DFT results

Cd3Mg3S2Se4 (P3m1), uniaxial [11-20] strain of -2% by HSE → theoretical min. direct gap 2.178 eV, directionally averaged hole effective mass (harmonic mean) 0.523 m_e, strain energy 1.744 meV atom⁻¹, uniaxial stress (tension positive) -1.005 GPa
C3H5I5NNb (Pna21) by HSE06+D3(BJ) → theoretical min. direct gap 1.660 eV, directionally averaged hole effective mass (harmonic mean) 3.236 m_e
Mg3CrN4 (C2/m) by HSEsol → theoretical min. direct gap 2.514 eV
Au2CO3 (P21/m) by HSEsol → theoretical min. direct gap 2.329 eV
HfS3 (P21/m), uniaxial [010] strain of -0.5% by rev-vdW-DF2 → theoretical min. direct gap 1.173 eV [expt.: HfS3 (monoclinic ZrSe3-type, P21/m): smallest direct gap 2.3 eV (nanostructure, UV-vis-NIR absorption)]
SnGe2Si3N8 (Cc) by DD-r2SCANH → theoretical min. direct gap 5.195 eV
B2S2O9 (C2) by DD-RSH-CAM → theoretical min. direct gap 12.62 eV
K2RuH6 (P-3m1) by rSCAN → theoretical min. direct gap 0.539 eV
β-Al2TiO5 (Cmcm), +1% uniaxial strain along [001] by HSE → theoretical min. direct gap 4.991 eV
C38H40Cl6N6O2S2 (P-1), at 2 GPa by HSE06+D3(BJ) (remark: doubtful: the cell isn't fully relaxed) → theoretical min. direct gap 1.123 eV
NaCuSe (Cmme), under biaxial strain of -1% in the (001) plane by HSE → theoretical min. direct gap 3.215 eV, median optical transition energy 6.063 eV
C2H12F6N6Ti (C2/m), under biaxial strain of +2.4% in the (001) plane, other dimensions fixed by r2SCAN0 → theoretical min. direct gap 5.802 eV
SiHBr3 (P63), under 2 GPa pressure by GGA-PBEsol → theoretical min. direct gap 4.507 eV
N (R-3c) by evGW@r2SCAN → theoretical min. direct gap 15.15 eV [expt.: N2 (Pa-3): optical gap 8.5 eV (film, 6 K, VUV absorption)]
delafossite CuGaO2, shear strain of +1.12% between the [1-100] and [0001] directions by GW (G0W0 from HSE06) → theoretical min. direct gap 4.158 eV [expt.: unstrained CuGaO2 (Pna21): band gap 1.47 eV (powder, diffuse reflectance absorption edge)]
CuCdAlS3 (Cm) by SOGGA11-X → theoretical min. direct gap 4.025 eV
Rb3NaAu2As2 (Pm) by r2SCANh → theoretical min. direct gap 1.601 eV
InGaZnO4 (R3m), under biaxial strain of +3% in the (11-20) plane, other dimensions fixed by HSE → theoretical min. direct gap 2.594 eV [expt.: unstrained InGaZnO4 (R-3m): band gap 3.27 eV (powder, optical gap)]
Sr2ZrPtO6 (I4/m) by HSE → theoretical min. direct gap 3.400 eV
CsRbOsO4 (I-4) by SOGGA11-X → theoretical min. direct gap 4.702 eV
SrSc2HfO6 (P4/mmm) by HSE → theoretical min. direct gap 3.151 eV
Na2PtS2 (Immm), uniaxial [010] strain of +1.6% by DD-r2SCANH → theoretical min. direct gap 2.888 eV
NaLiZnTe2 (P3m1), under biaxial strain of +1.5% in the (0001) plane by HSE → theoretical min. direct gap 1.668 eV, directionally averaged hole effective mass (harmonic mean) 0.444 m_e, strain energy 2.459 meV atom⁻¹, average in-plane normal stress (+ tensile, − compressive) 0.996 GPa
hcp Kr (P63/mmc) by WC → theoretical min. direct gap 7.318 eV [expt.: Kr (solid, Fm-3m): band gap 11.7 eV (from Wannier series limit, n=2 and 3 lines, optical exciton series)]